DFT (r2SCAN) gives CaO2 (space group I4/mmm) a V/N of 12.0 Å³ per atom.
In the lab, MgNH (P6/m) shows a volume of 11.87 Å³/atom (300 K, diffraction). DFT (r2SCAN) gives magnesium imide (space group P6/m) a V/N of 11.8 Å³ per atom.
When La1 O9 Sb3 (P21/m) is measured, the volume is 13.25 Å³/atom (293 K, diffraction). DFT (r2SCAN) predicts that La1 O9 Sb3 (space group Cmcm) has a V/N of 13.2 Å³ per atom.
r2SCAN+U gives B2 Fe1 In1 O6 (space group R-3) a V/N of 9.7 Å³ per atom.
As measured, CrReO4 (C2/m) has a volume of 10.23 Å³/atom (diffraction). r2SCAN+U predicts that CrReO4 (chromium rhenium oxide) (space group C2/m) has a V/N of 10.3 Å³ per atom.
As measured, PdCu (Pm-3m) has a volume of 13.34 Å³/atom (diffraction). DFT (r2SCAN) predicts that B2 PdCu (space group Pm-3m) has a V/N of 13.2 Å³ per atom.
DFT (r2SCAN) predicts that CaMg2Al2N4 (calcium magnesium aluminum nitride) (space group Cm) has a V/N of 11.9 Å³ per atom.
r2SCAN+rVV10 predicts that Ce4As3 (cerium arsenide) (space group I-43d) has a V/N of 26.6 Å³ per atom.
DFT (r2SCAN) predicts that As1 Cu1 Ge1 Zr1 (space group P4/nmm) has a V/N of 16.6 Å³ per atom.
r2SCAN+rVV10 gives Gd1 Ge1 K1 S4 (space group P21) a V/N of 25.1 Å³ per atom.
r2SCAN+rVV10 predicts that As2 Cu1 In3 Te2 (space group P-4m2) has a V/N of 29.0 Å³ per atom.
DFT (r2SCAN) predicts that LiCo6P4 (lithium cobalt phosphide) (space group P-6m2) has a V/N of 11.0 Å³ per atom.
r2SCAN+rVV10 predicts that Sr4SnTe5 (space group I4/mmm) has a V/N of 36.1 Å³ per atom.
DFT (r2SCAN) predicts that LaIn3S6 (lanthanum indium sulfide) (space group P21/m) has a V/N of 22.6 Å³ per atom.
DFT (r2SCAN) predicts that LuBiO2 (lutetium bismuth oxide) (space group R-3m) has a V/N of 17.5 Å³ per atom.
Experimentally, RbY3F10 (P63mc) has a volume of 13.91 Å³/atom (293 K, diffraction). DFT (r2SCAN) predicts that RbY3F10 (rubidium yttrium fluoride) (space group Fm-3m) has a V/N of 13.9 Å³ per atom.
DFT (r2SCAN) predicts that Ca10V6O25 (space group P-6) has a V/N of 14.3 Å³ per atom.
DFT (r2SCAN) gives NaPrO2 (sodium praseodymium oxide) (space group I41/amd) a V/N of 15.9 Å³ per atom.
DFT (r2SCAN) predicts that LaP7 (space group P21/c) has a V/N of 20.7 Å³ per atom.
r2SCAN+rVV10 gives dicopper sulfate (space group Fddd) a V/N of 12.1 Å³ per atom.
DFT (r2SCAN) gives double perovskite Sr2SmNbO6 a V/N of 14.5 Å³ per atom.
DFT (r2SCAN) gives Ba5Nb2O10 (barium niobium oxide) (space group Cmc21) a V/N of 17.1 Å³ per atom.
When Ta2Te3 (C2/m) is measured, the volume is 25.83 Å³/atom (diffraction). r2SCAN+rVV10 predicts that Ta2Te3 (tantalum telluride) (space group C2/m) has a V/N of 26.5 Å³ per atom.
DFT (r2SCAN) gives Ge1 Sc2 Se1 (space group R-3m) a V/N of 20.9 Å³ per atom.
r2SCAN+rVV10 gives manganese thiophosphate (space group C2/m) a V/N of 20.4 Å³ per atom.
DFT (r2SCAN) gives Mg2Al17 (space group R-3m) a V/N of 17.8 Å³ per atom.
As measured, CsPb2Cl5 (I4/mcm) has a volume of 30.19 Å³/atom (223 K, diffraction). r2SCAN+rVV10 gives tetragonal CsPb2Cl5 (space group I4/mcm) a V/N of 29.6 Å³ per atom.
DFT (r2SCAN) predicts that SnMo6Se8 Chevrel phase has a V/N of 21.3 Å³ per atom.
DFT (r2SCAN) predicts that As1 O7 P2 (space group P1) has a V/N of 12.5 Å³ per atom.
Experimentally, Li7SbO6 (R3) has a volume of 9.05 Å³/atom (diffraction). DFT (r2SCAN) predicts that Li7SbO6 (space group R3) has a V/N of 9.2 Å³ per atom.
DFT (r2SCAN) gives niobium dioxide fluoride (space group Cc) a V/N of 14.8 Å³ per atom.
Experimentally, HgC10N2H8Br2 (Cmmm) has a volume of 12.59 Å³/atom (296 K, diffraction). r2SCAN+rVV10 predicts that HgC10N2H8Br2 (space group Cmmm) has a V/N of 12.3 Å³ per atom.